CdP2O6 (Pbca): theory against experiment

### Volume
| source | value | notes |
|---|---|---|
| r2SCAN+rVV10 | 12.66 Å³/atom | calculated |
| r2SCAN meta-GGA | 12.91 Å³/atom | calculated |
| expt. | 12.86 Å³/atom | diffraction |